Calculated properties

We ran r²SCAN on As$_{2}$BaGe$_{2}$In$_{2}$ (#166) and found that its cell volume per atom is 28 A^3/atom.
We ran r²SCAN on LaFe2GeC (Cmcm) and found that its cell volume per atom is 16 A^3/atom.
We ran r²SCAN+U on CrO$_{7}$P$_{2}$ (#14) and found that its cell volume per atom is 12 A^3/atom.
We ran PBE0 on Rb2LaF5 (Pnma) and found that its cell volume per atom is 20 A^3/atom.
We ran r²SCAN+U on Cr$_{2}$GeO$_{5}$ (#15) and found that its cell volume per atom is 10 A^3/atom.
We ran r²SCAN on GeMn$_{3}$Ti$_{2}$ (#194) and found that its cell volume per atom is 14 A^3/atom.
We ran r²SCAN+rVV10 on Bi$_{2}$SiTa$_{3}$ (#8) and found that its cell volume per atom is 23 A^3/atom.
We ran r²SCAN on K3DyF6 (P3m1) and found that its cell volume per atom is 21 A^3/atom.
We ran r²SCAN on CrNbPt$_{5}$ (#8) and found that its cell volume per atom is 15 A^3/atom.
When AlAsF$_{6}$ (#148) is calculated with r²SCAN+rVV10, the cell volume per atom is 12 A^3/atom.
When AlC (#166) is calculated with r²SCAN+rVV10, the cell volume per atom is 11 A^3/atom.
We ran r²SCAN+rVV10 on Mn$_{2}$Te$_{5}$V (#2) and found that its cell volume per atom is 26 A^3/atom.
When CoLa$_{10}$NiSb$_{11}$Th (#1) is calculated with r²SCAN, the cell volume per atom is 32 A^3/atom.
When Zn3In2O4 (P-3m1) is calculated with r²SCAN, the cell volume per atom is 14 A^3/atom.
We ran r²SCAN on Pd7Te (Fm-3m) and found that its cell volume per atom is 16 A^3/atom.
We ran r²SCAN on Al$_{2}$BaO$_{6}$Zr (#139) and found that its cell volume per atom is 11 A^3/atom.
When O$_{7}$Ru$_{2}$V (#13) is calculated with r²SCAN+rVV10, the cell volume per atom is 10 A^3/atom.
When NiP (P63/mmc) is calculated with r²SCAN+rVV10, the cell volume per atom is 12 A^3/atom. In the lab, NiP (Pbca) shows a volume of 12.72 Å³/atom (diffraction).
When Y11Ta5O28 (C2/m) is calculated with r²SCAN, the cell volume per atom is 13 A^3/atom.
When CuNiSi$_{2}$ (#63) is calculated with r²SCAN, the cell volume per atom is 13 A^3/atom.
We ran r²SCAN+rVV10 on AgI (#113) and found that its cell volume per atom is 29 A^3/atom. Experimentally, AgI (P6mm) has a volume of 34.45 Å³/atom (diffraction).
When Ca2NbMoO6 (P21/c) is calculated with HSE, the cell volume per atom is 12 A^3/atom.
We ran r²SCAN on FeGe$_{4}$Mn$_{2}$MoSm$_{2}$ (#115) and found that its cell volume per atom is 18 A^3/atom.
We ran r²SCAN on C$_{3}$N$_{6}$Ti$_{2}$ (#182) and found that its cell volume per atom is 12 A^3/atom.
When LaSbSiZn (#4) is calculated with r²SCAN+rVV10, the cell volume per atom is 24 A^3/atom.
When Ga$_{2}$LaLuO$_{6}$ (#15) is calculated with r²SCAN, the cell volume per atom is 14 A^3/atom.
We ran r²SCAN on Co$_{2}$NbW (#160) and found that its cell volume per atom is 14 A^3/atom.
We ran r²SCAN+rVV10 on Br$_{6}$SiYb (#162) and found that its cell volume per atom is 34 A^3/atom.
We ran r²SCAN+U+rVV10 on Bi$_{4}$Co$_{4}$Ga$_{4}$O$_{21}$ (#147) (no spin) and found that its cell volume per atom is 11 A^3/atom.
We ran r²SCAN on Si$_{5}$Sr$_{3}$Tm$_{2}$ (#11) and found that its cell volume per atom is 24 A^3/atom.
We ran r²SCAN on GaSi$_{2}$Zr (#51) and found that its cell volume per atom is 17 A^3/atom.
When In$_{2}$MgO$_{5}$Sr (#187) is calculated with r²SCAN, the cell volume per atom is 13 A^3/atom.